Calculated properties

At the r2SCAN+U level, Ce3AcTe2F8 in P3m1, no. 156 shows a mean atomic volume of 18.2 Å^3/atom. At the r2SCAN+rVV10 level, rubidium zirconate (Rb2ZrO3) in Cmcm, no. 63 shows a B0 of 53 GPa. At the r2SCAN+rVV10 level, Cs2SiF6 in Fm-3m shows a calculated energy band gap of 8.14 eV. At the r2SCAN level, Cs2AgAuF8 in Fmmm shows a formation energy from the elements of -1.93 eV/atom. At the r2SCAN level, Gd2AuGe in Amm2, no. 38 shows a density of 9.95 g/cm^3, a formation energy ΔEcp relative to the most competing phases of -2 meV per atom, an E_coh of 4.74 eV/atom and a total DOS at the Fermi energy of 0.56 per eV per atom. According to PBE, Ba2RuO6 in Fm-3m has a magnetization M of 0.00 μB per atom. According to r2SCAN, rhombohedral BaTiO3 in R3m has a B0 of 115 GPa. In the lab, it shows a bulk modulus of 124 GPa (rhombohedral perovskite, 175 K, high-pressure neutron powder diffraction). At the G0W0 from r2SCAN level, Ba3Si2B6O16 in P-1, no. 2 (start: r²SCAN) shows a min. Eg^dir (G0W0, r2SCAN start) of 8.76 eV and a direct QP gap minus fundamental QP gap (G_0W_0 from r2SCAN) of 0.09 eV. At the r2SCAN level, GdCo2Si2 in I4/mmm, no. 139 shows a formation energy from the elements of -0.73 eV/atom. According to r2SCAN+U, CsCr2F5 in Cmmm, no. 65 has a calculated energy band gap of 2.61 eV. At the r2SCAN+U level, Li2Mn2O5 in C2/m (remark: the magnetic order is undecided) shows a largest atom-resolved magnetic moment of 2.68 Bohr magnetons, a magnetisation μ0M of 0.43 T and a lowest energy among non-FM spin configurations, referenced to FM of -16.2 meV per magnetic atom. According to r2SCAN, Zr2Cu in I4/mmm, no. 139 has a formation energy from the elements of -0.13 eV/atom. In experiments on it, the formation enthalpy is -32.85 kJ/mol (high-temperature calorimetry). According to r2SCAN+rVV10, KVSe2 in Immm has a largest atom-resolved magnetic moment of 1.45 Bohr magnetons, a magnetisation μ0M of 0.00 T and a lowest energy among non-FM spin configurations, referenced to FM of -76 meV per magnetic atom. According to r2SCAN+rVV10, ordered Na0.5Li0.5HSO4 in P1, no. 1 has a mean atomic volume of 11.4 Å^3/atom. At the r2SCAN+rVV10 level, ScInZr2S6 in P6_3/mcm, no. 193 shows a mean atomic volume of 26.4 Å^3/atom. At the r2SCAN level, Ag7ZrF15 in Cm, no. 8 shows a formation energy from the elements of -1.87 eV/atom. According to r2SCAN, CuIrF6 in P-1, no. 2 has a mean atomic volume of 12.2 Å^3/atom. According to PBE, Ca2Sc3Ge2Si2 in P2_1/c, no. 14 has a mean atomic volume of 21.6 Å^3/atom. At the r2SCAN level, Eu3CuBe2Ge3 in P-6m2 shows a shear modulus of elasticity of 48.1 GPa and a modulus of elasticity in tension of 116 GPa. According to r2SCAN, MgNi11 in Cmmm has a magnetization M of 0.61 μB per atom. At the PBE level, La2YSe3Cl3 in P-62m shows a mean atomic volume of 24.4 Å^3/atom. At the PBE0 level, Cs2MgHgF6 in Fm-3m shows a calculated energy band gap of 5.82 eV. At the r2SCAN+U level, CeYb4O5 in R-3m shows a density of 10.74 g/cm^3, a formation energy ΔEcp relative to the most competing phases of -2 meV per atom and a total DOS at the Fermi energy of 0.77 per eV per atom. At the r2SCAN+rVV10 level, orthorhombic CsAgCl2 shows a density of 4.47 g/cm^3, a formation energy ΔEcp relative to the most competing phases of -10 meV per atom and an E_coh of 3.16 eV/atom.